{"formula": "ordered Cd0.5Zn0.5O", "sg": "P3m1", "case": "(0001) biaxial strain, ε = +1.5%", "xc": "PBE", "volume [Å³ per atom]": 15}
{"formula": "PbAlGeH", "sg": "P3m1", "xc": "PBEsol", "volume [Å³ per atom]": 18}
{"formula": "Ag2CoSn", "sg": "Fm-3m", "xc": "MACE-MPA-0 (machine-learned potential)", "volume [Å³ per atom]": 17}
{"formula": "WTi3", "sg": "P2/m", "xc": "LDA", "volume [Å³ per atom]": 16}
{"formula": "NbW2Mo3S6Se6", "sg": "P-62m", "xc": "rev-vdW-DF2", "volume [Å³ per atom]": 19}
{"formula": "WMoN2", "sg": "P-3m1", "case": "+3% biaxial strain in the (11-20) plane", "xc": "PBE", "volume [Å³ per atom]": 11}
{"formula": "t-hafnia", "case": "(001) biaxial strain, ε = +1%", "xc": "optB88-vdW", "volume [Å³ per atom]": 11, "expt.": "unstrained HfO2 (P21/c): volume = 11.53 Å³/atom (diffraction)"}
{"formula": "Ti4Pt3NiSi8", "sg": "Pm", "xc": "r²SCAN", "volume [Å³ per atom]": 15}
{"formula": "ZrTaNb2N4", "sg": "R-3m", "case": "at a pressure of 8 GPa", "xc": "PBEsol", "volume [Å³ per atom]": 11}
{"formula": "Co3Ni2Si10", "sg": "C2/m", "xc": "GFN1-xTB (tight binding)", "volume [Å³ per atom]": 14}
{"formula": "KLaSi4", "sg": "Pmmm", "xc": "PET-MAD-S 1.6 (machine-learned potential)", "volume [Å³ per atom]": 26}
{"formula": "VFeP2S6", "sg": "C2", "case": "(001) biaxial strain, ε = +2%", "xc": "rVV10", "volume [Å³ per atom]": 20}
{"formula": "Zr2Ti2CN3", "sg": "R-3m", "case": "(0001) biaxial strain, ε = +1.5%", "xc": "MACE-MPA-0 (machine-learned potential)", "volume [Å³ per atom]": 11}
{"formula": "Ta4MoS8", "sg": "P-3m1", "case": "+2.25% axial strain in the [0001] direction", "xc": "optB88-vdW", "volume [Å³ per atom]": 19}
{"formula": "Sn6SSe2Te3", "sg": "C2/m", "xc": "PBE", "volume [Å³ per atom]": 30}
{"formula": "CSnO4", "sg": "C2", "xc": "SevenNet-0 (machine-learned potential)", "volume [Å³ per atom]": 11}
{"formula": "Sr2SbNbO6", "sg": "Pmm2", "xc": "rev-vdW-DF2", "volume [Å³ per atom]": 14}
{"formula": "Pt3PdSi4", "sg": "Pm", "case": "(010) biaxial strain, ε = +1%", "xc": "MACE-MPA-0 (machine-learned potential)", "volume [Å³ per atom]": 15}
{"formula": "zirconium tetrafluoride (ZrF4)", "sg": "P2/c", "xc": "rev-vdW-DF2", "remark": "doubtful: it relaxed to a cell whose proportions differ from the given one's by over 8%", "volume [Å³ per atom]": 12, "expt.": "ZrF4 (P42/m): volume = 12.04 Å³/atom (293 K, diffraction)"}
{"formula": "IrWO5", "sg": "Amm2", "case": "-1% uniaxial strain along [010]", "xc": "PBEsol", "volume [Å³ per atom]": 13}
{"formula": "ordered Ga0.5Al0.5P", "sg": "P3m1", "case": "at a pressure of 2 GPa", "xc": "PBEsol", "volume [Å³ per atom]": 20}
{"formula": "wurtzite cadmium telluride", "case": "at a pressure of 1 GPa", "xc": "Stillinger-Weber (force field)", "volume [Å³ per atom]": 33, "expt.": "CdTe (F-43m) at ambient pressure: volume = 34.01 Å³/atom (diffraction)"}
{"formula": "W2MoO9", "sg": "Cmmm", "case": "(100) biaxial strain, ε = -3%", "xc": "MACE-MPA-0 (machine-learned potential)", "volume [Å³ per atom]": 15}
{"formula": "manganese(II) sulfide (MnS)", "sg": "R-3m", "case": "(10-10) biaxial strain, ε = +3%", "xc": "CHGNet 0.3.0 (machine-learned potential)", "volume [Å³ per atom]": 18, "expt.": "unstrained MnS (F-43m): volume = 21.95 Å³/atom (diffraction)"}